Simulation summary

1. PbCl2-type barium difluoride: DFT-PBE volume 19 Å^3/atom; vs experiment: BaF2 (Fm-3m): volume = 19.86 Å³/atom (diffraction)
2. MnBi2Se4, 2D form: DFT-r2SCAN CBM depth below vacuum 4.6 eV
3. TiSi2C3 [P3m1]: GLLB-SC direction-averaged hole mass mh (harmonic mean) 0.760 m0
4. Y2TiO5 [No. 63]: DFT-PBE (remark: doubtful) electron effective mass 4.48 m0
5. TaPF [No. 156], uniaxial strain ∥ [1-100]: +1%: PBE+D3(BJ) average lateral strain -0.300 %
6. Rb2CaH4 [No. 139], (110) plane strained biaxially by -1%: PET-MAD-S 1.6 (machine-learned potential) (remark: without LO-TO splitting) highest optical phonon frequency at Γ 1187 cm^-1
7. LaVMo2 [No. 10], lattice fixed to that of HfVMo2: DFT-PBEsol frequency of the lowest Γ-point optical mode (negative values denote imaginary frequencies) 88.25 cm^-1
8. ordered Mg0.5Zn0.5O [No. 166]: r2SCAN+D3(BJ) (remark: doubtful: it includes the strain energy of another functional's geometry) formation energy from the elements -2.3 eV/atom
9. La2BiNiO6 [No. 123]: MACE-MPA-0 (machine-learned potential) frequency of the lowest Γ-point optical mode (negative values denote imaginary frequencies) -243.2 cm^-1
10. GeSnBr2I2 [No. 160], uniaxial [1-100] strain of +2.4%, laterally clamped: DFT-PBE direction-averaged hole mass mh (harmonic mean) 1.622 m0
11. neodymium monosulfide [No. 225], uniaxial [001] strain of +2.4%, laterally clamped: DFT-PBE mean density of states in a window of roughly ±0.2 eV centred on EF 1.878 states/eV per atom, Fermi velocity averaged over the Fermi surface 1.267 10⁵ m/s, spin polarisation in the vicinity of the Fermi level 85.04 %, maximum site-projected spin moment 3.383 Bohr magnetons, strain-induced change in total energy 6.872 meV per atom, stress along the uniaxial loading direction (positive for tension) 3.431 GPa
12. ordered Ge0.75Sn0.25 [No. 164], (0001) plane strained biaxially by -1.6%: DFT-PBEsol volume 25 Å^3/atom